{"compound": "cubic perovskite PbSnO3", "method": "PBEsol", "computed minimum direct energy gap [eV]": 2.585, "measured": "PbSnO3 (Fd-3m): band gap 2.8 eV (powder, UV-vis diffuse reflectance)"}
{"compound": "B1 AlN", "system": "(111) biaxial strain, ε = +1.6%", "method": "PBE+D2", "computed minimum direct energy gap [eV]": 5.044, "measured": "AlN (F-43m): smallest direct gap 5.93 eV (film, spectroscopic ellipsometry)"}
{"compound": "LaYO3", "space_group": "P3m1", "system": "(0001) biaxial strain, ε = -1.2%", "method": "PW91", "computed minimum direct energy gap [eV]": 4.471}
{"compound": "RbKHgO2", "space_group": "I4mm", "system": "+2.4% uniaxial strain along [001], other dimensions held", "method": "PBE0@PBE", "computed minimum direct energy gap [eV]": 4.188}
{"compound": "H2Zn2SiO5", "space_group": "Imm2", "method": "revTPSS", "computed minimum direct energy gap [eV]": 3.631}
{"compound": "Rb5Cl3Br2", "space_group": "Immm", "method": "PBE", "computed minimum direct energy gap [eV]": 4.559}
{"compound": "GeSe", "system": "two-dimensional crystal, -2% equibiaxial in-plane strain", "method": "HSE06@PBE", "remark": "doubtful: the k-points may have missed a band edge, or a crossing of bands", "computed minimum direct energy gap [eV]": 1.133}
{"compound": "ordered In0.5Ga0.5P", "space_group": "P3m1", "method": "B3PW91", "computed minimum direct energy gap [eV]": 1.730, "measured": "In0.5Ga0.5P (alloy, F-43m): band gap 1.85 eV (direct)"}
{"compound": "ordered Al0.75Ga0.25As", "space_group": "P-43m", "system": "-2.25% (111) biaxial strain, out-of-plane dimension fixed", "method": "GW (G0W0 from PBEsol)", "computed minimum direct energy gap [eV]": 1.692, "measured": "unstrained Al0.75Ga0.25As (alloy, F-43m): smallest direct gap 2.42 eV (300 K, Schottky barrier photoresponse)"}
{"compound": "Cd3S2Se", "space_group": "P3m1", "method": "PBE0@PBE", "computed minimum direct energy gap [eV]": 2.222}
{"compound": "SnSe2", "system": "two-dimensional crystal", "method": "HSE06", "computed minimum direct energy gap [eV]": 1.867}
{"compound": "Sr2PbZrO6", "space_group": "P4/mmm", "system": "external pressure of 3 GPa", "method": "revPBE", "computed minimum direct energy gap [eV]": 1.369}
{"compound": "bridgmanite (MgSiO3)", "space_group": "Pnma", "method": "PBEsol", "computed minimum direct energy gap [eV]": 5.887, "measured": "MgSiO3 (enstatite, Pbca): band gap 8.8 eV (300 K, normal-incidence specular reflectance)"}
{"compound": "Mg3B2S6", "space_group": "Pnnm", "method": "PBE+D3", "computed minimum direct energy gap [eV]": 1.936}
{"compound": "CsPbBr3", "space_group": "Amm2", "system": "+1.2% uniaxial strain along [010]", "method": "HSE06@PBE", "computed minimum direct energy gap [eV]": 2.336}
{"compound": "CaCO3", "space_group": "Pnma", "system": "(001) biaxial strain, ε = +1.6%", "method": "r²SCAN", "computed minimum direct energy gap [eV]": 5.508}
{"compound": "ordered ZnSe0.5Te0.5", "space_group": "R3m", "method": "HSEsol", "computed minimum direct energy gap [eV]": 1.308, "measured": "ZnSe0.5Te0.5 (alloy, F-43m): band gap 2.3 eV"}
{"compound": "Y2ScAlO6", "space_group": "P-6m2", "system": "external pressure of 3 GPa", "method": "HSE06", "computed minimum direct energy gap [eV]": 4.924}
{"compound": "Al2NP", "space_group": "P3m1", "method": "HSE06", "computed minimum direct energy gap [eV]": 0.529}
{"compound": "Hg5S3Se2", "space_group": "I-4m2", "system": "on the lattice of Cd5S3Se2", "method": "HSE06", "computed minimum direct energy gap [eV]": 0.190}
{"compound": "cubic perovskite RbCdCl3", "system": "at the lattice parameters of CsCdCl3", "method": "PBE", "computed minimum direct energy gap [eV]": 2.228}
{"compound": "La3YO6", "space_group": "Cm", "method": "HSEsol", "computed minimum direct energy gap [eV]": 5.369}
{"compound": "ordered SnZr0.5Ti0.5O3", "space_group": "Pmm2", "system": "uniaxial [010] strain of +3%", "method": "HSE06", "computed minimum direct energy gap [eV]": 2.721}
{"compound": "alpha-LiAlO2", "system": "+2% (0001) biaxial strain, out-of-plane dimension fixed", "method": "HSE06@PBE", "computed minimum direct energy gap [eV]": 7.549}
{"compound": "ordered Cd0.5Zn0.5Se0.5Te0.5", "space_group": "R3m", "system": "(0001) biaxial strain, ε = -1.6%", "method": "HSE06@PBE", "computed minimum direct energy gap [eV]": 1.375}
{"compound": "SnSSe", "space_group": "P3m1", "system": "uniaxial strain ∥ [1-100]: +2.4%, transverse dimensions constant", "method": "PBE+D3(BJ)", "computed minimum direct energy gap [eV]": 0.863}
{"compound": "high quartz (SiO2)", "system": "uniaxial strain ∥ [0001]: +1%, transverse dimensions constant", "method": "PBE0@PBE", "computed minimum direct energy gap [eV]": 8.257, "measured": "unstrained SiO2 (P42/mnm): optical gap 8.75 eV (single crystal, 290 K, optical absorption threshold)"}
{"compound": "HfZrSi2O8", "space_group": "Amm2", "system": "at 6 GPa", "method": "rev-vdW-DF2", "computed minimum direct energy gap [eV]": 2.778}
{"compound": "In2Ga3AsN4", "space_group": "P1", "system": "+1.6% uniaxial strain along [001]", "method": "r²SCAN", "computed minimum direct energy gap [eV]": 0.603}
{"compound": "calcite-type GaBO3", "space_group": "R-3c", "system": "+1.5% biaxial strain in the (0001) plane", "method": "PBE0@PBE", "computed minimum direct energy gap [eV]": 6.033}
{"compound": "ordered Ga0.5Al0.5N", "space_group": "Pmn21", "method": "GW (G0W0 from PBE)", "computed minimum direct energy gap [eV]": 4.096}
{"compound": "WS2", "system": "two-dimensional crystal", "method": "HSE06", "computed minimum direct energy gap [eV]": 2.521}